First-principles data

| Formula | Symmetry | System | observed | Theory | Remark | Result |
|---|---|---|---|---|---|---|
| LiAgC2 (lithium silver carbide) | P-6m2 | -3% (0001) biaxial strain | - | HSE06 | - | theoretical E_gap 2.18 eV |
| TiSTe | P3m1 | +2.4% biaxial strain in the (0001) plane | - | r2SCAN+D3(BJ) | - | theoretical E_gap 0.00 eV |
| ordered Hf0.75Ti0.25O2 | Cmmm | in the unit cell of Hf3ZrO8 | - | GW (G0W0@r2SCAN) | - | theoretical E_gap 3.00 eV |
| Ni3Sn-type InNi3 | - | +4.5% (0001) biaxial strain, out-of-plane dimension fixed | unstrained InNi3 (P63/mmc): band gap = 0 eV (a metal, no gap) | HSE06 | - | theoretical E_gap 0.00 eV |
| intermetallic Co2PdPt2 | C2/m | - | - | EAM (force field) | - | mean atomic volume 13.3 Å³/atom |
| TaTi2Se6 (tantalum titanium selenide) | C2/m | -1.2% (001) biaxial strain | - | r2SCAN+D3(BJ) | - | density of states within about 0.2 eV of the Fermi energy 0.401 states/eV per atom; strain energy 1.621 meV/atom; average in-plane stress (tensile positive) -0.928 GPa |
| Fe4GaAlN2 (iron gallium aluminum nitride) | P-6m2 | - | - | optPBE-vdW | - | density of states within about 0.2 eV of the Fermi energy 0.898 states/eV per atom; spin polarization ratio near the Fermi energy -43.35 %; maximum local spin moment 0.266 μ_B |
| CrTa4ZrB6 | P2/m | - | - | HSE12s | - | theoretical E_gap 0.00 eV |
| intermetallic PtFeCo6 | Cmmm | - | - | r2SCAN | - | mean atomic volume 11.7 Å³/atom |
| ScIn3S6 (scandium indium sulfide) | R32 | 38% unlike-species pairs, R32 ordering | - | vdW-DF-cx | doubtful: it includes the strain energy of another functional's geometry | total-energy difference E − E(ordered R3) -0.289 meV/atom |
| SrGeS2O8 | R-3m | - | - | PBEsol | - | mean atomic volume 12.3 Å³/atom |
| intermetallic Fe5Ga | C2/m | non-spin-polarized | - | PBEsol | - | density of states within about 0.2 eV of the Fermi energy 1.523 states/eV per atom; energy difference E − E(FM start) 160.2 meV per Fe atom |
| wurtzite ZnSe | P63mc | -0.75% uniaxial strain along [1-100] | unstrained ZnSe (wurtzite, P63mc): band gap = 2.8 eV (0 K, direct); unstrained ZnSe (zincblende, F-43m): hole mass = 0.6 m_e (300 K) | HSE06 | - | theoretical Eg^dir 2.357 eV; directional harmonic mean hole mass ⟨1/mh*⟩⁻¹ 0.356 m0; strain energy 0.316 meV/atom; axial stress under uniaxial loading (tensile positive) -0.579 GPa |
| intermetallic CoNi2Ga | P4/mmm | - | - | r2SCAN | - | c12 150.6 GPa; c13 163.4 GPa; c33 261.4 GPa; c44 124.0 GPa; maximum local spin moment 1.791 μ_B; orbital part of the moment on the most strongly magnetic element 0.075 μ_B |
| β-krypton difluoride | - | at 4 GPa | - | r2SCAN+rVV10 | - | conduction-band effective mass 0.84 m0 |
| Mn3P (manganese phosphide) | Cmcm | - | Mn3P (I-4): volume = 12.13 Å³/atom (diffraction) | PBEsol | - | mean atomic volume 11.0 Å³/atom |